First-principles data

* NaAuUTe3 (Cmcm): r²SCAN+rVV10 m_e* 2.00 mₑ
* YCo₃Ga₂ (P6/mmm): r²SCAN mean Bader basin volume V_Bader of Y 14.8 Å3, mean Bader basin volume V_Bader of Co 14.3 Å3, mean Bader basin volume V_Bader of Ga 15.5 Å3
* TlMnAs₃S₆ (P31c): r²SCAN volume 24.7 Å³ per atom; vs observed: volume = 23.61 Å³/atom (294 K, diffraction)
* Li₃U₂PuS₆ (C2/m): r²SCAN magnetization 0.50 T, spin polarization at E_F 100 %
* MnGeTe₄ (P2/m): r²SCAN+rVV10 magnitude of the spin contribution to the manganese magnetic moment in the presence of SOC 3.47 Bohr magnetons, net spin magnetisation including spin-orbit coupling 2.92 μB per formula unit
* Li₃Cu₂Br₆ (R-3m): r²SCAN+rVV10 ΔE_f -1.09 eV per atom
* Tl₂InGaTe₄ (I-42m): r²SCAN+rVV10 Ga 4s PDOS per atom integrated over occupied states 1.2, band center ε_4s − E_VBM of occupied Ga states -6.72 eV, Ga 4p PDOS per atom integrated over occupied states 1.8, Te 5s PDOS per atom integrated over occupied states 1.7, band center ε_5s − E_VBM of occupied Te states -10.75 eV, Te 5p PDOS per atom integrated over occupied states 4.3
* MgZnMn4S8 (I-4m2): r²SCAN mean Bader basin volume V_Bader of Mg 6.2 Å3, mean Bader basin volume V_Bader of Zn 13.8 Å3, mean Bader basin volume V_Bader of Mn 10.0 Å3, mean Bader basin volume V_Bader of S 25.4 Å3
* LaCu₂Ag (Cmcm): r²SCAN volume 20.2 Å³ per atom
* zincblende indium monobismuthide: r²SCAN+rVV10 solar absorptance α_s (opaque) 55 %, daylight transmittance of a 10 nm film 37 %, average interband ε₂ between 800 and 2500 nm 17
* HfRhPtIn (I-4m2): r²SCAN unscreened Drude ħω_p 2.30 eV, minimum Drude plasma frequency over polarization directions 1.93 eV, lowest bulk plasmon energy 14.03 eV, solar absorptance α_s (opaque) 47 %, daylight transmittance of a 10 nm film 17 %, width of the hyperbolic region 0.00 eV
* CaZn₅Ga₂ (Immm): r²SCAN mean Bader basin volume V_Bader of Ca 14.6 Å3, mean Bader basin volume V_Bader of Zn 17.0 Å3, mean Bader basin volume V_Bader of Ga 19.8 Å3
* Fr₂LaInCl₆ (Fm-3m): r²SCAN+rVV10 ΔE_f -2.22 eV per atom
* Cu2AuInS4 (I-42m): r²SCAN orbital-resolved DOS at E_F for Cu 3d (eV⁻¹ per Cu atom) 0.72, orbital-resolved DOS at E_F for Au 5d (eV⁻¹ per Au atom) 0.76, orbital-resolved DOS at E_F for In 5s (eV⁻¹ per In atom) 0.019, orbital-resolved DOS at E_F for In 5p (eV⁻¹ per In atom) 0.081, orbital-resolved DOS at E_F for S 3p (eV⁻¹ per S atom) 0.77
* Sc₃Ir₄Zn (R-3m): r²SCAN EFG tensor eigenvalue V_zz for Zn -0.27 ×10²¹ V/m², Zn quadrupolar asymmetry parameter η_Q 0.00, magnitude of C_Q(Zn) 0.786 MHz, highest NQR transition frequency for Zn 0.236 MHz
* C₁₃H₁₄FeO₅ (P-1): HSE calculated bandgap 5.07 eV
* Th₃MoN₆ (Cmc2₁): r²SCAN m_h* (∥ c) 0.90 mₑ, m_h* along b 3.4 mₑ, effective mass of holes in the a direction 14 mₑ
* GdCdTiSbO₇ (Imma): r²SCAN average on-site plus induced spin moment μ_s per Gd 7 Bohr magnetons
* ScZr3Co2 (Pmc21): r²SCAN volume 19.1 Å³ per atom
* Sc4AsTe4 (C2/m): r²SCAN+rVV10 imaginary part of the dielectric constant due to interband transitions at 3 eV 9.0, imaginary part of the dielectric constant due to interband transitions at 5 eV 7.3
* YMg3Ni (P21/m): r²SCAN CIE 1976 lightness 84, color coordinate a* -1, CIELAB b* 1, C* (CIELAB color) 1
* cotunnite-type CaH2 (Pnma): r²SCAN m_e* along b 0.55 mₑ, electron effective mass along [100] 0.90 mₑ, effective electron mass in the c direction 1.1 mₑ
* La₃Cu₂Al₃ (Cmcm): r²SCAN calculated bandgap 0.00 eV
* V₅Sb(PO₄)₆ (P1): r²SCAN+U hole effective density of states (Nv) at 300 K 6.3e+20 per cm³, energy separation to the next valence band of the same spin 0.30 eV, separation of the valence-band edges of the two spin channels 0.31 eV